In4GaSb3As2 in R3m, rhombohedral was studied in optB86b-vdW (remark: doubtful: it includes the strain energy of another functional's geometry), where its formation energy per atom equals -0.10 eV per atom.

Within DFT (PBEsol), Sn2GeSi5 in P3m1 is found to have an arithmetic mean of the Voigt and Reuss shear moduli of 40.46 GPa, a Hill-averaged Young's modulus of 101.9 GPa, an elastic stiffness constant C11 of 124.4 GPa, an elastic stiffness constant C12 of 50.70 GPa, an elastic stiffness constant C13 of 31.00 GPa and an elastic stiffness constant C33 of 163.7 GPa.

Within BEEF-vdW, AgCuSb in F-43m, cubic (-4.5% equibiaxial strain in (001)) is found to have a mean atomic volume of 20.2 Å³ per atom.

LiZn2GaS4 in I-42m (at 10 GPa) was studied in DFT (PBEsol), where its calculated band-gap energy equals 3.00 eV.

Within HISS, Hf2V3Mn in R-3m, rhombohedral is found to have a density of states within about 0.2 eV of the Fermi energy of 0.722 states/eV per atom.

Mg2Cd2Zn2Se5S in C2 was studied in optB88-vdW, where its m_h* (harmonic average over directions) equals 0.332 m_e.

Within PBEsol+D3(BJ), ordered BaSi0.5Ge0.5 in Amm2, orthorhombic is found to have a formation energy per atom of -0.62 eV per atom.

HgZnSe2 in Pmc21 was studied in PET-OMat-S (machine-learned potential) (remark: without LO-TO splitting), where its highest Γ-point phonon frequency equals 201 cm⁻¹.

2H-zinc(II) sulfide (+2.25% [0001]/[1-100] shear strain) was studied in hybrid DFT (HSE06), where its calculated band-gap energy equals 3.43 eV. Measurements on unstrained ZnS (2H, P63mc) find a band gap of 3.91 eV (2 K, gap at Gamma).

HfAuMg2 in F-43m, cubic was studied in hybrid DFT (HSE06), where its bulk elastic modulus equals 91 GPa.

Within DFT (PBEsol), Cs2HgI in Cmcm, orthorhombic (fixed Cs2HgBr cell) (remark: without LO-TO splitting) is found to have a highest Γ-point phonon frequency of 84 cm⁻¹.

KCuH2 in C2/m, monoclinic was studied in PET-MAD-S 1.6+D3(BJ) (machine-learned potential), where its mean atomic volume equals 15.1 Å³ per atom.

Within DFT (LDA), RbCs2TeH in P4/mmm, tetragonal is found to have a mean atomic volume of 34.9 Å³ per atom.

Within hybrid DFT (HSE06), Hf3GeO8 in I-42m, tetragonal is found to have a calculated direct band gap of 6.571 eV.

ordered Ba0.5Sr0.5 in P63/mmc, hexagonal was studied in DFT (r2SCAN), where its formation energy per atom equals 0.02 eV per atom.

SrGaP in P4/nmm, tetragonal (fixed SrSnP cell) was studied in vdW-DF-cx, where its density of states within about 0.2 eV of the Fermi energy equals 0.202 states/eV per atom.

PtTe in R-3m, rhombohedral (+0.8% equibiaxial strain in (0001)) was studied in HSE06+D3(BJ), where its lowest optical phonon frequency at Γ (imaginary shown as negative) equals 96.87 cm⁻¹.

vanadium(III) oxide bromide (VOBr) in Pmmn, orthorhombic was studied in r2SCAN+D3(BJ), where its calculated band-gap energy equals 0.21 eV.

Within DFT (PBEsol), ScTaB4 in Immm, orthorhombic is found to have a formation energy per atom of -0.97 eV per atom.

Within PET-MAD-S 1.6 (machine-learned potential), lead disulfide (PbS2) in Pnnm, orthorhombic is found to have a mean atomic volume of 28.0 Å³ per atom.

Within DFT (PBEsol), NiAs-type aluminium arsenide (remark: without LO-TO splitting) is found to have a highest Γ-point phonon frequency of 387 cm⁻¹. When AlAs (zinc blende, F-43m) is measured, the highest zone-centre phonon is 363 cm⁻¹ (Raman).

ordered Sn0.125Si0.875 in R3, rhombohedral (+1.5% equibiaxial strain in (0001)) was studied in DFT (PBEsol), where its strain energy per atom equals 4.028 meV atom⁻¹ and its avg. in-plane stress (+ = tension) equals 2.262 GPa.

Na2SiS3 in Cmc21 (on the lattice of Ag2SiS3) was studied in DFT (r2SCAN) (remark: without LO-TO splitting), where its highest Γ-point phonon frequency equals 647 cm⁻¹.

gold trifluoride (AuF3) in R-3m, rhombohedral was studied in hybrid DFT (HSE06), where its calculated band-gap energy equals 0.00 eV.